Computed values

Measurements on Sr2CuTeO6 (I4/m) find a highest zone-centre phonon of 750.6 cm⁻¹ (polycrystal, 295 K, Raman). Within HSE, double perovskite strontium copper tellurate is found to have a strength of the strongest infrared line in HSE06 of 1939 km/mol per formula unit, a strength per volume of all the infrared lines in HSE06 of 53.05 km/mol per Å³, a share of the strongest infrared line in the strength of all, in HSE06 of 29 % and a highest vibration at Γ, without the longitudinal shift, in HSE06 of 761 cm⁻¹. Ca2MnWO6 (P21/c) was studied in HSE, where its strength of the strongest infrared line in HSE06 equals 1190 km/mol per formula unit, its strength per volume of all the infrared lines in HSE06 equals 91.48 km/mol per Å³, its share of the strongest infrared line in the strength of all, in HSE06 equals 11 % and its highest vibration at Γ, without the longitudinal shift, in HSE06 equals 824 cm⁻¹.